MoNbN$_2$ (space group P$\bar{6}$m2), N-site C (C$_{N}$) (next to 3 Mo and 3 Nb), doped with 6.25% carbon by PBEsol → lattice parameter a 2.902 Å, c 11.30 Å, mean distance between the dopant and its 6 nearest neighbours 2.192 Å, per-atom volume change ΔV/V$_0$ 0.207 %
Ge2SSe (space group Pmn21), As substituting for S, 25% As by rev-vdW-DF2 → lattice parameter a 3.741 Å, cell parameter along the b axis 10.58 Å, c 4.499 Å, mean distance between the dopant and its 3 nearest neighbours 2.568 Å, per-atom volume change ΔV/V$_0$ -0.101 %
ZnCr2O4 (space group I41/amd) by PBE → lattice parameter a 5.960 Å, c 8.291 Å [observed: a = 5.889, c = 8.317 Å (6.9 K, synchrotron X-ray powder diffraction)]
MoWS$_2$Te$_2$ (space group Cm) by r²SCAN+D3(BJ) → lattice parameter a 13.30 Å, cell parameter along the b axis 3.350 Å, c 5.804 Å, ρ 7.777 g/cm3, average nearest-neighbor distance 2.514 Å, angle β between the conventional lattice vectors a and c 98.37 deg
NiPt$_2$CoSi$_2$ (space group R3m), Si-site Zn (Zn$_{Si}$) (next to 1 Co, 3 Ni and 3 Pt), doped with 12.5% zinc by r2SCAN → lattice parameter a 3.834 Å, c 19.42 Å, mean distance between the dopant and its 7 nearest neighbours 2.444 Å, per-atom volume change ΔV/V$_0$ 0.451 %
MnPdNi6 (space group P4/mmm) by PBEsol → lattice parameter a 3.546 Å, c 7.103 Å
PbCsCl$_3$ (space group R3m) by PBEsol → lattice parameter a 7.944 Å, c 9.733 Å, ρ 4.181 g/cm3, average nearest-neighbor distance 3.029 Å, average distance between Pb and its 3 nearest neighbours 2.809 Å [observed: PbCsCl3 (cubic perovskite, Pm-3m): density = 4.168 g/cm³ (323 K, X-ray)]
AlInN$_2$ (space group P3m1) by r2SCAN → lattice parameter a 3.309 Å, c 5.457 Å
WTa (space group Cmmm) by PBE → lattice parameter a 3.242 Å, cell parameter along the b axis 4.622 Å, c 4.549 Å, ρ 17.77 g/cm3, average nearest-neighbor distance 2.793 Å, shortest interatomic distance d$_{min}$ 2.793 Å
GaN (space group R$\bar{3}$m) by PBEsol → lattice parameter a 3.147 Å, c 16.60 Å, ρ 5.860 g/cm3, average nearest-neighbor distance 1.744 Å, shortest interatomic distance d$_{min}$ 1.505 Å [observed: GaN (P63mc): density = 6.1 g/cm³ (298 K)]
WZrN$_2$ (space group P$\bar{6}$m2), N-site B (B$_{N}$) (next to 3 W and 2 Zr), on 1 of 16 sublattice sites by PBEsol → lattice parameter a 3.651 Å, c 4.389 Å, mean distance between the dopant and its 5 nearest neighbours 2.181 Å, per-atom volume change ΔV/V$_0$ 0.801 %
HfZrTiN3 (space group P3m1) by PBEsol → lattice parameter a 3.139 Å, c 7.637 Å